DFT results

Formula & Symmetry & System & Theory & Remark & Result & lab value \\
\hline
C4H8Cl2N8Zn & P21/c & under an applied pressure of 1.5 GPa & HSE06+D3(BJ) & - & computed smallest direct gap 5.839 eV & - \\
MgZn3SeTe3 & P3m1 & - & PBEsol+D3(BJ) & - & hole mass (harmonic mean over directions) 0.244 m_e & - \\
MgLa2ZrO6 & R-3 & +1% biaxial strain in the (0001) plane & GAM & - & volume 13.9 Å³ per atom & - \\
Sr2PbB3P3O15 & C2 & +2% uniaxial strain along [100] & HSE06 & - & computed smallest direct gap 6.846 eV & - \\
HgGaCl4 & P-1 & - & rev-vdW-DF2 & - & volume 27.3 Å³ per atom & - \\
Fe6Co & R-3m & at 4.5 GPa & HSEsol & - & density of states within about 0.2 eV of the Fermi level 0.432 states/eV per atom; spin polarisation near the Fermi level -56.48 %; largest spin moment on one atom 2.978 μB & - \\
Sc2BiSbS6 & Cm & same cell size and shape as Sc2BiSbSe6 & r2SCAN+D3(BJ) & - & mean distance to the nearest neighbour 2.609 Å; mean distance from the S site to its first shell of neighbours 2.753 Å & - \\
Lu2S2Te & Immm & - & rSCAN & - & computed smallest direct gap 2.482 eV & - \\
RhAgNiAl5 & P3m1 & under an applied pressure of 6 GPa & SCAN & - & computed band gap 0.00 eV & - \\
CsZnP & P-6m2 & -2.4% uniaxial strain along [1-100] & PBEsol & - & volume 26.9 Å³ per atom & - \\
Zn4O3S & I-42m & - & PBEsol & - & lattice constant a 4.779 Å; lattice constant c 9.382 Å; density 5.294 g/cm³; mean distance to the nearest neighbour 2.023 Å & - \\
Ca2CrNbO6 & C2/m & - & PBEsol & doubtful & hole mass (harmonic mean over directions) 3.160 m_e & - \\
Fe2NiB2 & P4/mbm & - & SevenNet-0 (machine-learned potential) & - & formation energy -0.34 eV per atom & - \\
C12H10P2Te2 & P1 & - & r2SCAN+D3(BJ) & - & mean electron effective mass 2.35 electron masses & - \\
NiAgPd2In2 & P3m1 & +2% (11-20) biaxial strain, out-of-plane dimension fixed & HISS & - & computed band gap 0.00 eV & - \\
C6H14S5 & C2 & under an applied pressure of 3 GPa & r2SCAN+D3(BJ) & - & hole mass (harmonic mean over directions) 1.402 m_e & - \\
Co2MnGa & P4/mmm & P4/mmm site ordering, fraction of unlike pairs = 67% & PBEsol & - & density of states within about 0.4 eV of the Fermi level 0.670 states/eV per atom; spin polarisation near the Fermi level 55.66 %; largest spin moment on one atom 2.932 μB; energy relative to the Fm-3m order 41.48 meV/atom & Co2MnGa (L21, Fm-3m): ordered moment = 3 μB (for Mn) \\
Nb8Sn3AuC4 & Imm2 & under an applied pressure of 1.5 GPa & r2SCAN+SOC & - & volume 15.5 Å³ per atom & - \\
LaYCu2Ni2 & P-3m1 & - & r2SCAN & - & density 7.001 g/cm³; mean distance to the nearest neighbour 2.601 Å; lattice constant a 4.129 Å; lattice constant c 7.586 Å; mean distance from the Y site to its 12 nearest neighbours 2.960 Å & - \\
Ir4Al5Ge & Cmmm & - & LAK & - & computed band gap 0.00 eV & - \\
C16H6S6 & C2/c & under an applied pressure of 1.5 GPa & rev-vdW-DF2 & - & computed band gap 1.32 eV & - \\
TiNi6Pb & P4/mmm & same cell size and shape as TiNi6Ge & r2SCAN & - & elastic constant C33 382.9 GPa; elastic constant C44 149.3 GPa; Poisson's ratio (Hill average) 0.324; longitudinal speed of sound in a polycrystal 6.284 km/s; transverse speed of sound in a polycrystal 3.209 km/s; elastic Debye temperature 478.4 K & - \\
MoReS2Te2 & Cm & [001], [010] shear strain component = +3.6% & optB88-vdW & - & computed band gap 0.00 eV & - \\
Al4S4SeTe & C2/m & on the lattice of Ga4S4SeTe & WC & - & density of states within about 0.2 eV of the Fermi level 0.205 states/eV per atom & - \\
CsICl6 & R-3 & -4.5% (0001) biaxial strain, out-of-plane dimension fixed & DD-RSH-CAM & - & onset of strong absorption (10 per μm) 4.343 eV; reflectance at 589 nm 13.52 %; refractive index at 589 nm 2.163; extinction coefficient at 589 nm 0.000; refractive index at 193 nm 2.739; extinction coefficient at 193 nm 1.057 & - \\
B20 MnSi & P213 & uniaxial strain ∥ [001]: +1% & PBEsol & - & volume 11.3 Å³ per atom & unstrained MnSi (P213): volume = 11.82 Å³/atom (diffraction) \\
C2H6Zn & P21/c & - & HSE06+D3 & doubtful & mean electron effective mass 1.35 electron masses & - \\
gamma-TiAl & - & uniaxial strain ∥ [110]: +0.75% & r2SCAN & - & volume 16.1 Å³ per atom & - \\
ReMo2Te6 & C2/m & - & HSE06 & - & density of states within about 0.2 eV of the Fermi level 0.427 states/eV per atom & - \\
A15 V3Ir & - & +2.4% (110) biaxial strain & r2SCAN & - & volume 13.9 Å³ per atom & unstrained V3Ir (Pm-3n): volume = 13.70 Å³/atom (diffraction) \\
PbZn3S3Te & R3m & - & r2SCAN & - & formation energy -0.69 eV per atom & - \\
ordered Mg0.5Hg0.25Zn0.25Se0.75S0.25 & Cm & under an applied pressure of 4.5 GPa & MACE-MPA-0 (machine-learned potential) & - & volume 24.2 Å³ per atom & - \\